epsilon-iron monosilicide, +0.8% biaxial strain parallel to (001) / DFT (r2SCAN) (remark: without LO-TO splitting) / maximum zone-center phonon frequency (no LO-TO splitting) 483 cm⁻¹; vs experiment: unstrained FeSi (cubic B20, P213): highest zone-centre phonon = 436 cm⁻¹ (Raman scattering)
TiFe (Pm-3m), +1.2% biaxial strain in the (001) plane / DFT-PBEsol (remark: without LO-TO splitting) / maximum zone-center phonon frequency (no LO-TO splitting) 242 cm⁻¹
lutetium niobate (Cmmm) / DFT-PBE (remark: without LO-TO splitting) / maximum zone-center phonon frequency (no LO-TO splitting) 767 cm⁻¹
Al6GaSbAs6 (Imm2) / PET-OMAD-S+D3(BJ) (machine-learned potential) (remark: without LO-TO splitting) / maximum zone-center phonon frequency (no LO-TO splitting) 388 cm⁻¹
AlYLa2O6 (R-3) / CHGNet 0.3.0 (machine-learned potential) (remark: without LO-TO splitting) / maximum zone-center phonon frequency (no LO-TO splitting) 664 cm⁻¹
ZnTe (F-43m), -4.5% uniaxial strain along [110], other dimensions held / DFT-PBE (remark: without LO-TO splitting) / maximum zone-center phonon frequency (no LO-TO splitting) 183 cm⁻¹; vs experiment: unstrained ZnTe (F-43m): highest zone-centre phonon = 176.8 cm⁻¹ (inelastic neutron scattering at room temperature)
dhcp aluminum / DFT-PBEsol (remark: without LO-TO splitting) / maximum zone-center phonon frequency (no LO-TO splitting) 322 cm⁻¹
tantalum carbide (P63mc) / DFT-PBE (remark: without LO-TO splitting) / maximum zone-center phonon frequency (no LO-TO splitting) 631 cm⁻¹
Zn2PBr (R3m), on the lattice of Zn2AsBr / PBE+D3(BJ) (remark: without LO-TO splitting) / maximum zone-center phonon frequency (no LO-TO splitting) 351 cm⁻¹
Zn3CaO4 (Pm) / rigid-ion Morse (force field) (remark: without LO-TO splitting) / maximum zone-center phonon frequency (no LO-TO splitting) 693 cm⁻¹
LiKTe (P4/nmm), -1% biaxial strain parallel to (001) / DFT-PBEsol (remark: without LO-TO splitting) / maximum zone-center phonon frequency (no LO-TO splitting) 354 cm⁻¹
Ti2PdZn (P4/mmm), -2% biaxial strain in the (001) plane / PET-OMAD-S (machine-learned potential) (remark: without LO-TO splitting) / maximum zone-center phonon frequency (no LO-TO splitting) 264 cm⁻¹
Al2CuCo (R3m) / PET-OMat-S (machine-learned potential) (remark: without LO-TO splitting) / maximum zone-center phonon frequency (no LO-TO splitting) 359 cm⁻¹
BiNaF2Cl2 (P4mm) / SevenNet-l3i5 (machine-learned potential) (remark: without LO-TO splitting) / maximum zone-center phonon frequency (no LO-TO splitting) 307 cm⁻¹
SrPbF4 (R-3m) / DFT-PBEsol (remark: without LO-TO splitting) / maximum zone-center phonon frequency (no LO-TO splitting) 304 cm⁻¹
arsenic triselenide, ultrathin sheet / DFT (r2SCAN) (remark: doubtful: it relaxed to a cell whose proportions differ from the given one's by over 8%; without LO-TO splitting) / maximum zone-center phonon frequency (no LO-TO splitting) 291 cm⁻¹